Computed values

In experiments on ZnS (sphalerite, F-43m), the band gap is 3.6 eV (at Γ). At the r²SCAN level, zinc monosulfide (ZnS) in No. 156 shows a calculated smallest direct gap of 2.724 eV. According to HSE, CuInHf2O6 in No. 146 has a calculated smallest direct gap of 3.029 eV. At the GW (G0W0 from r2SCAN) level, RbAuF6 in R-3 shows a calculated smallest direct gap of 6.682 eV. According to r2SCANh, C6H6BrN in No. 11 has a calculated smallest direct gap of 4.718 eV. According to r²SCAN, Sn2PbTe3 in No. 15 has a calculated smallest direct gap of 0.337 eV. At the evGW0@r2SCAN level, ordered Ta1.5Nb0.5O5 in No. 8 (under an applied pressure of 8 GPa) (remark: doubtful: the cell's symmetry or starting geometry may have kept it from a lower structure) shows a calculated smallest direct gap of 4.339 eV. According to r2SCAN+D4, C10H8N6 in P21/c (+3.38% shear strain between [100] and [010]) has a calculated smallest direct gap of 3.453 eV. According to AM05, lithium rubidium molybdate (RbLiMoO4) in No. 159 ((0001) plane strained biaxially by +1%) has a calculated smallest direct gap of 4.757 eV. According to evGW@r2SCAN, Sr2In2Se5 in Ima2 has a calculated smallest direct gap of 1.113 eV. At the HSE level, Sn3Ge3STe5 in No. 8 shows a calculated smallest direct gap of 0.478 eV. At the LDA level, C2N2O in No. 64 shows a calculated smallest direct gap of 4.775 eV. At the HSE level, SrMgO4 in No. 5 ((100) plane strained biaxially by +1.5%, remaining dimensions unchanged) shows a calculated smallest direct gap of 5.218 eV, a hole effective mass (harmonic mean over directions) of 1.894 m₀, an optical transition energy (median) of 12.23 eV, a strain energy of 3.498 meV per atom and an average in-plane normal stress (+ tensile, − compressive) of 3.424 GPa. According to HSE, BaLaAuTe3 in No. 63 has a calculated smallest direct gap of 1.630 eV. According to GGA-PBEsol, InB6Sb7 in No. 146 has a calculated smallest direct gap of 1.554 eV. According to HSE06+D3(BJ), Sr3Bi2Se6 in No. 166 has a calculated smallest direct gap of 1.266 eV. According to DD-r2SCANH, Na3Mn2BiO6 in No. 5 ((001) plane strained biaxially by +2.25%) has a calculated smallest direct gap of 2.669 eV and a max. atomic spin moment m_s of 3.783 μB. When N2 (Pa-3) is measured, the optical gap is 8.5 eV (film, 6 K, VUV absorption). According to DSH, N in P63/mmc has a calculated smallest direct gap of 14.84 eV. At the GW (G0W0 from PBE) level, Ag6AsPO8 in No. 146 shows a calculated smallest direct gap of 1.595 eV. According to rev-vdW-DF2, C6H10O6 in No. 5 (under an applied pressure of 6 GPa) has a calculated smallest direct gap of 3.948 eV. In the lab, GeO2 (rutile, P42/mnm) shows a band gap of 4.68 eV. At the B3PW91 level, alpha-cristobalite germanium(IV) oxide shows a calculated smallest direct gap of 5.573 eV. According to B1WC, PNO2F6 in No. 12 ((001) plane strained biaxially by +2%) has a calculated smallest direct gap of 5.370 eV. According to vdW-DF-C09, RbTaCl6 in No. 12 has a calculated smallest direct gap of 2.498 eV. According to r2SCAN+D3(BJ), BiSbSeTe2 in No. 160 has a calculated smallest direct gap of 0.300 eV. At the HSE level, AgLi2AsTe4 in No. 121 shows a calculated smallest direct gap of 1.020 eV. At the HSE level, Ir2Sn2SeS in No. 7 shows a calculated smallest direct gap of 1.408 eV. In the lab, Ga2S3 (Cc) shows a band gap of 3.2 eV. At the GW (G0W0 from r2SCAN) level, hexagonal digallium trisulfide in No. 169 shows a calculated smallest direct gap of 3.383 eV. At the HSE level, orthorhombic AgCNS in Pnnm shows a calculated smallest direct gap of 3.592 eV. At the HSE level, Pb8Cd2SeS5Te4 in No. 8 shows a calculated smallest direct gap of 0.992 eV. At the TM level, Mg2Al2Se5 in No. 164 ([1-100], [0001] shear strain component = +3%) shows a calculated smallest direct gap of 1.629 eV. According to HSE12, CdZn2STe2 in No. 21 ((001) plane strained biaxially by +2%) has a calculated smallest direct gap of 1.117 eV. According to GGA-PBEsol, BeCdHgSe3 in No. 156 ((0001) plane strained biaxially by -0.5%) has a calculated smallest direct gap of 0.248 eV. When GaSe (phase not stated) is measured, the smallest direct gap is 2.11 eV (77 K, at zone centre, electroreflectance). According to evGW@r2SCAN, gallium monoselenide (GaSe) in No. 58 has a calculated smallest direct gap of 2.430 eV and an optical transition energy (median) of 4.751 eV.